DFT results

When GeO8SnTi2 in Immm is calculated with PBE, the calculated smallest direct gap is 1.482 eV.

We ran PET-MAD-S 1.6 (machine-learned potential) on CaMg8Sr3 in P3m1 and found that its energy of formation is -0.13 eV/atom.

When the (100) surface of CuNi2Sn in Ama2 (thickness t = 4.2 Å) is calculated with PBEsol (remark: doubtful), the density of states within about 0.2 eV of the Fermi level is 0.622 states/eV per atom.

When the (100) surface of Ba3Bi2Sr in Immm (thickness t = 10.6 Å) is calculated with PBEsol, the surface energy is 0.54 J/m2.

Experiment gives Al2O3 (phase not stated) a mean surface energy of 0.905 J/m² (face). We ran PBE+D3(BJ) on the (010) surface of Al2O3 in Pbcn (thickness t = 7.2 Å) (remark: doubtful: it includes the strain energy of another functional's geometry) and found that its surface energy is 2.40 J/m2.

When the (11-20) surface of TiHfCN in R3m (9.4 Å film) is calculated with PBEsol, the surface energy is 3.42 J/m2.

We ran PBE+rVV10L on the (100) surface of orthorhombic NiGe in Pnma (13.5 Å film) and found that its density of states within about 0.2 eV of the Fermi level is 0.481 states/eV per atom.

Experiment gives InTe (I4/mcm) a band gap of 0.22 eV (polycrystal, optical absorption). When InTe in R3m is calculated with PBE, the calculated band gap is 0.23 eV.

When the (100) surface of SrBiO2I in Cmcm (11.7 Å film) is calculated with PBEsol, the calculated smallest direct gap is 1.594 eV.

We ran PBE on a (110)-oriented film of NaTl (thickness ≈ 8 Å, La substituted for the outermost Na) and found that its mean distance to the nearest neighbour is 3.331 Å, its height between the outermost atoms is 5.562 Å and its distance from a replaced site to the nearest atom of the rest of the film is 3.331 Å.

When O4TiZr in Pmn2_1 is calculated with PBE, the hole mass (harmonic mean over directions) is 2.082 m_e.

We ran PBE on the (010) surface of Ti2IrCo2Al in Amm2 (7.5 Å film) and found that its density of states within about 0.2 eV of the Fermi level is 0.811 states/eV per atom.